1. NpAu2K2Te4 [C2/m]: r2SCAN+rVV10 sizes of spin moments (with spin-orbit coupling, Np) 3.43 μB, net spin moment (with spin-orbit coupling) 3.29 μB per formula unit
2. Ga2AuSr2 [C2/m]: DFT (r2SCAN) bulk modulus 39 GPa
3. Y6CSe2S3 [C2/m]: DFT (r2SCAN) electrons per atom (filled shells, Y 4d) 2.1, electrons per atom (filled shells, C 2p) 3.4, band centre from the Fermi level (filled shells, C 2p) -2.51 eV, electrons per atom (filled shells, Se 4p) 4.6, band centre from the Fermi level (filled shells, Se 4p) -5.05 eV, electrons per atom (filled shells, S 3p) 4.7
4. LaMgIr2Ge2 [P-3m1]: DFT (r2SCAN) states at Fermi level with spin-orbit coupling 0.61 per eV per atom
5. B2 NiMn [Pm-3m]: DFT (r2SCAN) site moments (Mn) 3.78 μB, site moments (Ni) 1.01 μB [experiment: NiMn (P4/mmm): ordered moment = 3.8 μB (for Mn, give or take 0.3, by neutron diffraction)]
6. Fe5Ni2 [I4/mmm]: DFT (r2SCAN) log moment slope with log volume 0.55, hydrostatic bulk modulus 184 GPa
7. Ag2Pt3Ni [P-3m1]: DFT (r2SCAN) width of hyperbolic range 0.00 eV, mean interband ε2 from 800 to 2500 nm 34
8. AlCo3Y3 [Cmcm]: DFT (r2SCAN) shear modulus 30.2 GPa, Young's modulus 80.6 GPa, Poisson ratio 0.33, density 5.72 g/cm³, hydrostatic bulk modulus 80.0 GPa, universal anisotropy index 0.18